{"formula": "tetragonal ZrGa3", "sg": "#139", "xc": "DFT (PBE)", "formation energy [eV/atom]": -0.50}
{"formula": "trigonal WSiC2", "sg": "#156", "xc": "DFT (PBE)", "formation energy [eV/atom]": 0.20}
{"formula": "AgCuCrO3", "sg": "Pnna", "xc": "PBE+U", "formation energy [eV/atom]": -1.24}
{"formula": "rhombohedral CuInS2", "sg": "#160", "xc": "DFT (PBE)", "remark": "doubtful: it includes the strain energy of another functional's geometry", "formation energy [eV/atom]": -0.40, "expt.": "CuInS2 (I-42d): formation enthalpy = -222 kJ/mol (give or take 0.034, from 902 to 1,110 K, by Knudsen-cell mass spectrometry)"}
{"formula": "K2LiScCl6", "sg": "Fm-3m", "xc": "PET-OMat-S (machine-learned potential)", "formation energy [eV/atom]": -2.19}
{"formula": "cubic GeTe", "sg": "Fm-3m", "xc": "MACE-MPA-0 (machine-learned potential)", "remark": "doubtful: it includes the strain energy of another functional's geometry", "formation energy [eV/atom]": -0.10, "expt.": "GeTe (R3m): formation enthalpy = -7.8 kcal/mol (298 K)"}
{"formula": "orthorhombic ordered Si0.5Sn0.5", "sg": "#25", "xc": "DFT (PBE)", "remark": "doubtful: it includes the strain energy of another functional's geometry", "formation energy [eV/atom]": 0.17}
{"formula": "SnIn2SiO6", "sg": "I4/m", "xc": "MACE-MPA-0 (machine-learned potential)", "formation energy [eV/atom]": -1.61}
{"formula": "HfSnPt2S8", "sg": "C2/m", "xc": "PET-OMat-S (machine-learned potential)", "formation energy [eV/atom]": -0.63}
{"formula": "trigonal AgCuSnBi", "sg": "#156", "xc": "PET-OMat-S (machine-learned potential)", "formation energy [eV/atom]": 0.06}
{"formula": "ScAl2InO6", "sg": "R3", "xc": "DFT (PBEsol)", "formation energy [eV/atom]": -2.86}
{"formula": "KBiZr2O6", "sg": "Fm-3m", "xc": "DFT (PBE)", "formation energy [eV/atom]": -2.42}
{"formula": "trigonal ordered Ge0.75Si0.25", "sg": "#156", "xc": "rVV10", "formation energy [eV/atom]": 0.04}
{"formula": "rhombohedral Bi3InSe3Te3", "sg": "#160", "xc": "PET-OMat-S+D3(BJ) (machine-learned potential)", "formation energy [eV/atom]": -0.31}
{"formula": "trigonal Mg3S2Se", "sg": "#156", "xc": "r2SCAN meta-GGA", "formation energy [eV/atom]": -1.59}
{"formula": "orthorhombic WTeO6", "sg": "#59", "xc": "DFT (PBE)", "remark": "doubtful: it includes the strain energy of another functional's geometry", "formation energy [eV/atom]": -1.11}
{"formula": "BaSrTi2O6", "sg": "R3m", "xc": "DFT (PBE)", "remark": "doubtful: it includes the strain energy of another functional's geometry", "formation energy [eV/atom]": -3.08}
{"formula": "orthorhombic Au5CuSn2", "sg": "#25", "xc": "rev-vdW-DF2", "remark": "doubtful: it includes the strain energy of another functional's geometry", "formation energy [eV/atom]": -0.06}
{"formula": "Sn2Mo3Ge5", "sg": "I-4m2", "xc": "PET-OMat-S (machine-learned potential)", "formation energy [eV/atom]": 0.53}
{"formula": "NbSbCl", "sg": "P3m1", "xc": "PBE+D3(BJ)", "formation energy [eV/atom]": -0.56}
{"formula": "PtTe", "sg": "Fm-3m", "xc": "DFT (PBE)", "remark": "doubtful: it includes the strain energy of another functional's geometry", "formation energy [eV/atom]": -0.17}
{"formula": "monoclinic Co3Al4", "sg": "#8", "xc": "DFT (PBE)", "remark": "doubtful: it includes the strain energy of another functional's geometry", "formation energy [eV/atom]": -0.33}
{"formula": "Zr3Hf", "sg": "Pm-3m", "xc": "DFT (PBEsol)", "formation energy [eV/atom]": 0.04}
{"formula": "rhombohedral InGaAsBi", "sg": "#160", "xc": "DFT-LDA", "formation energy [eV/atom]": -0.09}